Zr2Co2Ag [Immm], -1.5% biaxial strain in the (001) plane by DFT (r2SCAN) -> average volume per atom 16.3 A^3/atom
MgPtPd2 [P4/mmm, #123], biaxially strained by +1% in the (001) plane by DFT-LDA -> average volume per atom 14.6 A^3/atom
NbSi [Cmcm] by DFT (r2SCAN) -> average volume per atom 15.3 A^3/atom
SrNi3Si2 [P6/mmm, #191] by revTPSS -> average volume per atom 14.5 A^3/atom
Mg2Pb3 [R-3m] by hybrid DFT (HSE06) -> average volume per atom 27.4 A^3/atom
bismuth sulfoiodide [P2_1/m, #11] by SCAN+rVV10 -> average volume per atom 34.9 A^3/atom; vs measured: BiSI (Pnma): volume = 29.62 Å³/atom (diffraction)
Mo3Cr [Immm, #71] by DFT (r2SCAN) -> average volume per atom 14.7 A^3/atom
Na2InSbIBr5 [P1, #1] by DFT (PBEsol) -> average volume per atom 33.8 A^3/atom